1. Ti4GeN3 [P63/mmc, No. 194]: PBEsol+DMFT at 600 K, paramagnetic mass enhancement by DMFT 1.18, electronic heat capacity coefficient γ by DMFT, per formula unit 11.2 mJ/(mol K²), instantaneous local moment by DMFT 1.546 μB, lasting local moment by DMFT 0.10 μB, paramagnet's gap by DMFT 0.0 eV
2. CaGaAs [Pnma], (210) surface: r2SCAN surface energy 0.68 J/m²
3. YTh2B6C3 [P6/mmm]: r2SCAN magnetic moment 0.00 μB per atom
4. Mo2TaTi2 [R-3m, No. 166]: r2SCAN+rVV10 computed band gap 0.00 eV
5. SnPdZr [F-43m, No. 216], (210) surface plane: r2SCAN surface energy 1.86 J/m²
6. AlGdF6 [Fm-3m, No. 225]: r2SCAN volume 16.3 Å³ per atom
7. SnTi2CaO6 [Amm2, No. 38]: r2SCAN (remark: with spin-orbit coupling) energy above competing phases 41 meV/atom
8. Au3Pd7 [C2/m, No. 12]: r2SCAN shear modulus 43.7 GPa, Young's modulus 121 GPa
9. CaO [Pm-3m, No. 221]: AFQMC on cohesion (against r2SCAN) correction by AFQMC to the cohesive energy -0.20 eV per atom
10. Zn2Sb2O7 [Fd-3m, No. 227]: HSE06 computed band gap 3.16 eV
11. SrBr2 [Pnma, No. 62]: r2SCAN volume 35.2 Å³ per atom; vs measured: volume 37.65 Å³/atom (diffraction)
12. CsCl-type AlIr: r2SCAN density 13.58 g/cm³, energy above competing phases -130 meV/atom, cohesive energy 6.39 eV/atom, states at Fermi level 0.18 per eV per atom; vs measured: density 13.709 g/cm³ (X-ray)
13. Ga5MnV [P4/mbm, No. 127]: r2SCAN bulk modulus 88 GPa
14. CdSbP [C2, No. 5]: G0W0 from r2SCAN (with r2SCAN's spin-orbit coupling added) computed least direct gap by G0W0 with spin-orbit coupling 1.14 eV, computed excess of the least direct gap over the band gap by G0W0 with spin-orbit coupling 0.43 eV
15. VCr3MgS8 [R3m, No. 160]: HSE06 computed band gap 1.02 eV
16. Zr4YN4 [I4/m, No. 87], (310) surface plane: r2SCAN work function 2.73 eV